Computed values

[hybrid DFT (HSE06)] AlGaTeSSe [Pc, monoclinic], m/n superlattice, m = 2, n = 2: V/N = 28.9 Å^3/atom
[SevenNet-0 (machine-learned potential)] CuHg2GaSe4 [I-42m]: V/N = 26.4 Å^3/atom
[DFT (r2SCAN)] Nb2Mo2C3 [R-3m, rhombohedral], m/n superlattice, m = 2, n = 2: theoretical band gap Eg = 0.00 eV
[DFT (r2SCAN)] Yb2PdPtSb2 [Pmn2_1, orthorhombic], m/n superlattice, m = 2, n = 2: Debye characteristic temperature from elastic data = 218.3 K
[hybrid DFT (HSE06)] yttrium tantalate (YTaO4) [Cmc2_1, orthorhombic]: ΔEf = -3.37 eV per atom; vs experimental value: YTaO4 (M' monoclinic, P2/c): formation enthalpy = -2067 kJ/mol (powder, 298 K, oxide melt solution calorimetry with literature oxide enthalpies)
[DFT (LDA)] K2ScInO4 [P-3m1, trigonal], m/n superlattice, m = 1, n = 1: conduction-band effective mass = 0.48 m₀
[PET-OMAD-S (machine-learned potential)] ordered TaZrInAl0.5Ga0.5 [P4mm, tetragonal], m/n superlattice, m = 1, n = 1: isotropic shear modulus μ (Hill approximation) = 38.11 GPa, aggregate Young's modulus Y (VRH) = 103.8 GPa, single-crystal elastic constant C11 = 213.1 GPa, single-crystal elastic constant C12 = 60.31 GPa, single-crystal elastic constant C13 = 103.4 GPa, single-crystal elastic constant C33 = 166.7 GPa
[vdW-DF-cx] Ir3Co [I4/mmm, tetragonal]: theoretical band gap Eg = 0.00 eV
[hybrid DFT (HSE06)] AlSe [I4/mmm]: theoretical band gap Eg = 0.78 eV
[EV93] cobalt(II) selenide (CoSe), sheet, bilayer, 180° twist, Se on top of Co: density of states within about 0.2 eV of the Fermi energy = 0.894 states/eV per atom
[HSE12s] YLuTa2S8 [P2/m, monoclinic], m/n superlattice, m = 2, n = 2 (remark: doubtful: differences from other cells or methods may come from unequal k-meshes, smearings or other settings): theoretical band gap Eg = 0.97 eV
[SevenNet-0+D3(BJ) (machine-learned potential)] AgGaSeS [P-4m2], 2 + 2 superlattice: bulk modulus B = 60 GPa